DFT results

| Formula | Space group | Theory | Result | experiment |
|---|---|---|---|---|
| AgBiHgI₆ | C2 | r2SCAN+rVV10 | V/N 37.2 Å³ per atom | - |
| KGaAs | P4/nmm | r²SCAN | planar-surface α_s 55 %; quasi-static Q_LSPR (−ε_1/ε_2) at 555 nm 0.00; reflectance (555 nm) 30 %; luminous transmittance in daylight (10 nm film) 34 %; polarization contrast in reflectance at 555 nm 8 points | - |
| schafarzikite-type MnSb₂O₄ | - | HSE | computed minimum direct band gap 2.63 eV | band gap = 2.65 eV (optical band gap) |
| CaMnZnP₂ | P2₁/m | r²SCAN | electron effective mass for density of states calculations 1.53 m_e; electron effective mass in the lightest direction 0.49 m_e; electron effective mass in the heaviest direction 1.33 m_e; splitting between the lowest and next conduction bands at the conduction band minimum 0.00 eV; density of states effective mass of holes m_dh 0.73 m_e; effective hole mass m_h* along the direction of smallest mass 0.21 m_e | - |